How well do first-principles methods describe KUVO6 (P21/c)?

Volume. Calculations give 15.92 Å³/atom with r²SCAN and 15.33 Å³/atom with r²SCAN+rVV10. Experiment gives 15.65 Å³/atom (diffraction).